Calculated properties

We ran GGA-PBEsol on NaSr2CsCl6 (No. 146) and found that its formation energy is -2.28 eV per atom.
When zinc-blende BeS (No. 216) (biaxially strained by -1% in the (111) plane) is calculated with DD-r2SCANH, the calculated smallest direct gap is 7.304 eV.
When TiFe2Pb (No. 225) is calculated with GGA-PBEsol, the elastic constant C44 is 94.06 GPa, the Poisson's ratio (Hill average) is 0.294, the longitudinal speed of sound in a polycrystal is 5.331 km/s, the transverse speed of sound in a polycrystal is 2.879 km/s and the elastic Debye temperature is 398.2 K.
We ran r²SCAN on wurtzite BeO (P63mc) (+1% biaxial strain in the (10-10) plane) and found that its lowest optical phonon at the zone centre (negative if imaginary) is 333.8 cm⁻¹, its mean lattice thermal conductivity at 300 K is 306.5 W/(m K), its lattice thermal conductivity across the c axis at 300 K is 311.7 W/(m K), its lattice thermal conductivity along the c axis at 300 K is 296.2 W/(m K) and its mean lattice thermal conductivity at 300 K with a single isotope of each element is 313.3 W/(m K). In the lab, unstrained BeO (P63mc) shows a thermal conductivity of 272 W/(m K) (ceramic, 300 K, 2% porosity). In the lab, unstrained BeO (bromellite, P63mc) shows a thermal conductivity of 370 W/(m K) (in the basal plane). In the lab, unstrained BeO (wurtzite, P63mc) shows a thermal conductivity of 250 W/(m K) (ceramic).
When InAl3As4 (No. 121) (at the lattice parameters of InAl3P4) is calculated with r²SCAN, the calculated band gap is 1.71 eV.
When K3GeSe3 (No. 12) (biaxially strained by -3.6% in the (010) plane) is calculated with GGA-PBEsol, the static dielectric constant is 8.9.
When MgZnSSe (P-4m2) is calculated with HSE, the calculated smallest direct gap is 3.220 eV.
We ran HSE on VRuNi2 (P4/mmm) and found that its calculated band gap is 0.00 eV.
When SrTe (P63/mmc) is calculated with DFT-LDA, the calculated band gap is 1.76 eV. Experimentally, SrTe (Fm-3m) has a smallest direct gap of 3.6 eV (optical spectroscopy).
We ran GGA-PBEsol on CaInVF6 (P312) (-2.25% uniaxial strain along [0001]) (remark: doubtful: the cell isn't fully relaxed) and found that its net magnetic moment is 0.22 μB per atom.
When wurtzite BP is calculated with DD-RSH-CAM, the calculated band gap is 1.76 eV. As measured, BP (phase not stated) has a band gap of 2.1 eV (indirect, approximate).
We ran HSE on MnNiP4 (No. 10) and found that its elastic Debye temperature is 750.5 K.
When SnSi5 (P3m1) (+1.5% biaxial strain in the (0001) plane) is calculated with B3PW91, the calculated band gap is 1.26 eV.
We ran r²SCAN on SnSi2O6 (Ima2) and found that its volume is 14.8 Å³ per atom.
We ran r2SCAN+rVV10 on SrCaGe2TeS3 (No. 6) and found that its calculated smallest direct gap is 1.263 eV.
When TaTiC2 (No. 123) is calculated with DFT-LDA, the density of states within about 0.2 eV of the Fermi level is 0.291 states/eV per atom and the mean Fermi velocity is 6.893 10⁵ m/s.